Calculated properties

Task: estimate the PBEsol0 result for SnSi2 [I41/amd] (+0.8% isotropic strain within the (110) plane).
Answer: calculated band gap 1.17 eV

Task: estimate the r2SCANh result for ordered MgSn0.5Si0.5N2 [I-42m] (-3% [100] uniaxial strain).
Answer: calculated band gap 2.59 eV

Task: estimate the HSE06 result for TiZnAl [Immm].
Answer: calculated band gap 0.00 eV

Task: estimate the CAM-B3LYP result for Be3MgO4 [P63mc].
Answer: calculated band gap 11.11 eV

Task: estimate the HSE06+D3(BJ) result for Hf4ZrS9Te [P3m1] (+3% uniaxial strain along [11-20], other dimensions held).
Answer: calculated band gap 0.00 eV

Task: estimate the GLLB-SC result for SnRhV [F-43m] (with the lattice vectors of TaRhSn).
Answer: calculated band gap 0.87 eV

Q: What does r2SCAN+SOC give for Ag3ZnCa6Ba2 [I4mm]?
A: The calculated band gap is 0.00 eV.

Task: estimate the r²SCAN result for K2CdBrCl3 [Cm].
Answer: calculated band gap 4.07 eV

Q: What does DD-RSH-CAM give for YSc2InN4 [I4/mmm] (+2% uniaxial strain along [110], other dimensions held)?
A: The calculated band gap is 1.72 eV.

Q: What does HISS give for Cd3MgS3Te [P3m1]?
A: The calculated band gap is 1.38 eV.

Task: estimate the evGW@r2SCAN result for Sr3OS2 [P-3m1].
Answer: calculated band gap 4.44 eV

Task: estimate the B3LYP result for In3PAsSb [Cm].
Answer: calculated band gap 0.57 eV

As measured, SnO (P4/nmm) at ambient pressure has a band gap of 0.7 eV (indirect, approximate).
Task: estimate the HISS result for SnO [Pca21] (at 2 GPa).
Answer: calculated band gap 2.41 eV

Q: What does r²SCAN give for ordered CdSnS0.5Se1.5 [Pmm2] (with the lattice vectors of Pb2Sn2SSe3)?
A: The calculated band gap is 0.31 eV.

Task: estimate the HSE06 result for AgMnSc2C [P4/mmm] (+1.5% [001] uniaxial strain).
Answer: calculated band gap 0.00 eV

Measurements on unstrained AgAlO2 (R-3m) find an optical gap of 3.6 eV (powder, diffuse reflectance).
Task: estimate the SOGGA11-X result for delafossite AgAlO2 [R-3m] (-1.5% uniaxial strain along [1-100]).
Answer: calculated band gap 4.91 eV